Computed values

| Formula | Space group | Case | Theory | Remark | Result | observed |
|---|---|---|---|---|---|---|
| hcp rhenium | - | 4 GPa | PBEsol | - | volume change -0.970 % | - |
| YGaN2 | P3m1 | biaxial ε∥ = -1%, (0001) plane | PBEsol | - | bulk modulus B 134 GPa | - |
| rock-salt PbSe | Fm-3m | - | PBEsol | - | isotropic shear modulus μ (Hill approximation) 30.34 GPa; E_Hill 76.65 GPa; C11 138.8 GPa; C12 11.54 GPa; C44 17.53 GPa | shear modulus 25.3 GPa (300 K, ultrasonic pulse-echo), Young's modulus 65.2 GPa (rock salt, ultrasonic sound velocity), C11 117.8 GPa (cubic, single crystal, 298 K), C12 19.3 GPa (300 K), C44 15.53 GPa (cubic, single crystal, 298 K) |
| rutile iridium(IV) oxide | - | biaxial ε∥ = +1.6%, (001) plane | PBEsol | - | volume per atom 11 Å^3/atom | unstrained IrO2 (P42/mnm): volume 10.68 Å³/atom (diffraction) |
| orthorhombic osmium diboride | Pmmn | biaxial ε∥ = +1.2%, (010) plane | PBEsol | - | lattice parameter a 2.897 Å; lattice parameter b 4.633 Å; cell parameter along the c axis 4.112 Å; calculated density 12.75 g/cc; average nearest-neighbor distance ⟨dNN⟩ 1.933 Å; d_min(Os–first shell) 2.182 Å | OsB2 (Pmmn): a = 4.684, b = 2.871, c = 4.075 Å (on the paper's own axes); unstrained OsB2 (orthorhombic, Pmmn): density 12.83 g/cm³ (theoretical density from lattice) |
| B2 cobalt monoaluminide | - | - | PBEsol | - | lattice parameter a 2.823 Å; calculated density 6.344 g/cc; average nearest-neighbor distance ⟨dNN⟩ 2.444 Å; average distance between Co and its 8 nearest neighbours 2.444 Å | a = 2.854 Å (β), density 6.1 g/cm³ |
| GeSi2 | P3m1 | - | PBE | - | volume per atom 21 Å^3/atom | - |
| TiTaMoAl | P4mm | - | r2SCAN | - | resistivity–mean free path product in the basal plane 21.97 10⁻¹⁶ Ω m²; polycrystalline Poisson's ratio ν (Hill average) 0.294; longitudinal wave velocity of the polycrystalline aggregate 5.550 km/s; speed of sound (shear waves, polycrystal) 2.996 km/s; elastic-constant Debye temperature TD 392.1 K | - |
| AuIn2 | Fm-3m | - | PBEsol | - | total EPC strength λ 0.386; average distance an electron travels between collisions at 300 K 15.52 nm | - |
| fcc aluminium | - | biaxial ε∥ = -1.5%, (001) plane | PBEsol | doubtful: the k-mesh, or the interpolation on it, may be too coarse | calculated density 2.812 g/cc; average nearest-neighbor distance ⟨dNN⟩ 2.796 Å; d_min(Al–first shell) 2.796 Å; maximum first-shell Al–neighbour separation r_max 2.839 Å; out-of-plane strain normal to (001) 1.512 % | unstrained Al (Fm-3m): density 2.699 g/cm³ (99.996% Al) |
| AlWCAs | P3m1 | - | PET-OMAD-S (machine-learned potential) | without LO-TO splitting | highest Γ-point phonon frequency 592 cm-1 | - |
| GaAl2N3 | P3m1 | - | PET-OMAD-S+D3(BJ) (machine-learned potential) | - | average κL at 300 K 142.0 W/mK; phonon thermal conductivity perpendicular to the c-axis at 300 K 167.5 W/mK; κph ∥ c at 300 K 91.03 W/mK; average lattice thermal conductivity of the isotopically pure crystal at 300 K 150.0 W/mK | - |
| ZrTiSi | R3m | - | PBEsol | - | minimum optical phonon frequency ω_min at the Γ point (imaginary modes negative) 211.6 cm-1 | - |
| cubic titanium(IV) carbide | - | under uniaxial strain of -1.5% in the [111] direction, other dimensions fixed | GFN1-xTB (tight binding) | - | energy difference ΔE with respect to the unstrained lattice 3.101 meV atom⁻¹; σ_uniaxial (tensile > 0) -7.073 GPa | - |
| HfWMoC3 | P3m1 | - | PW91 | - | density of electronic states g(E) within roughly 0.2 eV on either side of the Fermi level 0.474 states/eV per atom | - |
| Al3GaAs4 | P-43m | - | PBE | - | excess enthalpy over a mechanical mixture of F-43m GaAs and F-43m AlAs 2.133 meV atom⁻¹ | - |